Nb2RuNiSi2 (R-3m)
functional: MACE-MPA-0 (machine-learned potential)
bulk modulus: 131 GPa

hexagonal Li-Pd compound LiPd (P-6m2, no. 187)
functional: SevenNet-l3i5 (machine-learned potential)
bulk modulus: 77 GPa

rhombohedral CdPtCl6 (cadmium platinum chloride) (R-3, no. 148)
functional: GGA-PBE
bulk modulus: 37 GPa

tetragonal SnSi2 (tin silicide) (I-4m2, no. 119)
functional: MACE-MPA-0 (machine-learned potential)
bulk modulus: 71 GPa

TiN (titanium nitride)
functional: GFN1-xTB (tight binding)
bulk modulus: 234 GPa
experimental value: bulk modulus = 292 GPa

tetragonal In2AlP3 (indium aluminum phosphide) (I-4m2, no. 119)
functional: PET-MAD-S 1.6 (machine-learned potential)
bulk modulus: 69 GPa

rhombohedral RuNiGe4 (ruthenium nickel germanide) (R-3m, no. 166)
functional: SevenNet-l3i5 (machine-learned potential)
bulk modulus: 130 GPa

GaAlBi2 (P-4m2), on the lattice of GaAlSb2
functional: GGA-PBE
bulk modulus: 58 GPa

B2 GaNi (Pm-3m, no. 221), cell parameters taken from NiAl
functional: r2SCAN meta-GGA
remark: doubtful
bulk modulus: 191 GPa

cubic Li-Ag compound LiAg7 (Fm-3m, no. 225)
functional: r2SCAN meta-GGA
bulk modulus: 92 GPa

trigonal HfMoN2 (hafnium molybdenum nitride) (P-3m1, no. 164)
functional: PET-MAD-S 1.6 (machine-learned potential)
bulk modulus: 266 GPa

rhombohedral ordered Sn0.25Si0.75 (R3m, no. 160)
functional: GGA-PBEsol
bulk modulus: 73 GPa

rock-salt LaSe (Fm-3m)
functional: GGA-PBE
bulk modulus: 69 GPa
experimental value: bulk modulus = 74 GPa

rock-salt LaN (Fm-3m, no. 225)
functional: GGA-PBE
bulk modulus: 123 GPa
experimental value: bulk modulus = 135.5 GPa (powder, high-pressure XRD)

SiC (P-6m2)
functional: GFN1-xTB (tight binding)
bulk modulus: 198 GPa
experimental value: SiC (phase not stated): bulk modulus = 214 GPa (ceramic, armour-grade tile, density 3.155 g/cm3, ultrasonic)

hexagonal CsZnBr3 (cesium zinc bromide) (P63/mmc, no. 194)
functional: PET-OMat-S (machine-learned potential)
bulk modulus: 12 GPa

cubic KBr (potassium bromide) (Fm-3m, no. 225), cell parameters taken from KI
functional: r2SCAN meta-GGA
bulk modulus: 5 GPa
experimental value: unstrained KBr (rocksalt, Fm-3m): bulk modulus = 14.8 GPa (293 K)

CuPt-ordered Ga0.5Al0.5As
functional: GFN1-xTB (tight binding)
bulk modulus: 61 GPa

Li4Mg2SiSn (Cmm2)
functional: MACE-MPA-0 (machine-learned potential)
bulk modulus: 40 GPa

hexagonal WN (tungsten nitride) (P63/mmc, no. 194)
functional: GGA-PBEsol
bulk modulus: 413 GPa
experimental value: WN (P-6m2): bulk modulus = 383 GPa

MnFe2Ni (P3m1)
functional: SevenNet-0 (machine-learned potential)
bulk modulus: 242 GPa

AlB2-type B2Mg
functional: GGA-PBE
bulk modulus: 148 GPa
experimental value: bulk modulus = 151 GPa (X-ray powder diffraction in diamond anvil cell)

rhombohedral Co3GeIrSi3 (R3, no. 146)
functional: SevenNet-l3i5 (machine-learned potential)
bulk modulus: 162 GPa

Ba2Co2OS2F2 (I4/mmm)
functional: PET-OMat-S (machine-learned potential)
bulk modulus: 67 GPa